Calculated properties

Q: What does PBE give for KLi6BiO6 (R-3m)?
A: The enthalpy of formation is -1.69 eV per atom.

Task: estimate the r²SCAN result for Cs2 K1 P1 (F$\bar{4}$3m).
Answer: enthalpy of formation -0.27 eV per atom

Task: estimate the r²SCAN result for BaMnRuH6 (Fdd2).
Answer: enthalpy of formation -0.35 eV per atom

Task: estimate the PBE result for ZrTa2V6 (P-3m1).
Answer: enthalpy of formation -0.06 eV per atom

Q: What does PBE give for NiB (Cmcm)?
A: The enthalpy of formation is -0.24 eV per atom.
When it is measured, the formation enthalpy is -46 kJ/mol (quoted from thermochemical reference data).

Q: What does r²SCAN give for Mn3FeN (Pm-3m)?
A: The enthalpy of formation is -0.25 eV per atom.

Task: estimate the HSE06 result for MgP$_2$O$_6$ (magnesium metaphosphate) (C222).
Answer: enthalpy of formation -2.44 eV per atom

Task: estimate the r²SCAN result for BaCd(SO4)2 (P321).
Answer: enthalpy of formation -1.97 eV per atom